DFT results

DFT-r2SCAN predicts that ordered Sn0.5Si0.5O2 in P21 has a calculated smallest valence-to-conduction band gap at the same k-point of 3.856 eV. DFT-PBEsol predicts that BeCd2PbSe4 in Pmm2 (on the lattice of BeCd2HgSe4) has a calculated smallest valence-to-conduction band gap at the same k-point of 1.336 eV. Experiment gives Ga0.75In0.25N (alloy, wurtzite, P63mc) a band gap of 2.71 eV (film, spectroscopic ellipsometry). HSE06@PBE predicts that ordered Ga0.75In0.25N in P-43m has a calculated smallest valence-to-conduction band gap at the same k-point of 2.133 eV. HSE06@PBE predicts that Sr2HfSnO6 in P4/mmm has a calculated smallest valence-to-conduction band gap at the same k-point of 4.846 eV. PBE0@PBE predicts that MgS in P63mc has a calculated smallest valence-to-conduction band gap at the same k-point of 5.223 eV. GLLB-SC predicts that half-Heusler HfPtGe has a calculated smallest valence-to-conduction band gap at the same k-point of 1.734 eV. HSE06@PBE predicts that LiZn2InTe4 in I-42m (at 0.5 GPa) has a calculated smallest valence-to-conduction band gap at the same k-point of 1.973 eV. rev-vdW-DF2 predicts that MoSSe in P63mc (+2.4% biaxial strain in the (0001) plane, other dimensions held) has a calculated smallest valence-to-conduction band gap at the same k-point of 1.314 eV.